Simulation summary

When elemental bismuth (Pm-3m) (under 10 GPa pressure) is calculated with WC+SOC, the mean Fermi velocity is 14.10 10⁵ m/s.

When EuAu2Sn (Fm-3m) (under biaxial strain of -2.4% in the (110) plane) is calculated with PBEsol, the mean Fermi velocity is 3.170 10⁵ m/s, the largest spin moment on one atom is 6.589 μB, the energy relative to the unstrained cell is 8.697 meV/atom and the mean in-plane stress, positive in tension is -2.874 GPa.

We ran r2SCAN on SnCdS2 (P4/mmm) (remark: doubtful) and found that its mean Fermi velocity is 6.912 10⁵ m/s.

We ran LDA on Janus PtSSe and found that its mean Fermi velocity is 4.093 10⁵ m/s, its shear modulus (Hill average) is 48.78 GPa, its Young's modulus (Hill average) is 122.1 GPa, its elastic constant C11 is 218.7 GPa, its elastic constant C12 is 74.87 GPa and its elastic constant C13 is 54.87 GPa.

We ran PBE on dhcp Al (P63/mmc) (started as P63/mmc) (remark: doubtful) and found that its mean Fermi velocity is 13.03 10⁵ m/s.

When Bi2Cd (I4/mmm) is calculated with PBE+D3(BJ) (remark: doubtful), the mean Fermi velocity is 9.594 10⁵ m/s.

When HfMoN2 (P-3m1) (uniaxial strain ∥ [1-100]: +2.25%, transverse dimensions constant) is calculated with r2SCAN (remark: doubtful), the mean Fermi velocity is 3.412 10⁵ m/s.

We ran LDA on Au3In (P-6m2) (remark: doubtful) and found that its mean Fermi velocity is 10.56 10⁵ m/s.

When Ni2SeS (P-6m2) is calculated with rSCAN, the mean Fermi velocity is 3.696 10⁵ m/s.

When SnGe (P63/mmc) is calculated with PBE, the mean Fermi velocity is 9.214 10⁵ m/s.

When CoIrAl2 (P4/mmm) (on the lattice of CoAgAl2) is calculated with PBEsol (remark: doubtful), the mean Fermi velocity is 4.820 10⁵ m/s.

When NiAg (R-3m) (cell parameters taken from NiCu) is calculated with PBE, the mean Fermi velocity is 3.862 10⁵ m/s and the largest spin moment on one atom is 0.120 μB.

We ran WC on MnTe (P63/mmc) (+3% biaxial strain in the (11-20) plane, other dimensions held) and found that its mean Fermi velocity is 3.144 10⁵ m/s and its largest spin moment on one atom is 3.936 μB. In the lab, MnTe (P63/mmc) shows an ordered moment of 4.62 μB (for Mn, at 2 K, by neutron diffraction, on a single crystal).

When NbAlN2 (P-3m1) is calculated with PBEsol (remark: doubtful), the mean Fermi velocity is 4.419 10⁵ m/s.

We ran LDA (VWN) on L12 Fe3Pt (Pm-3m) (remark: doubtful) and found that its mean Fermi velocity is 2.791 10⁵ m/s.

We ran PBE on MoAg (Cmmm) (-1% uniaxial strain along [001]) (remark: doubtful) and found that its mean Fermi velocity is 5.088 10⁵ m/s.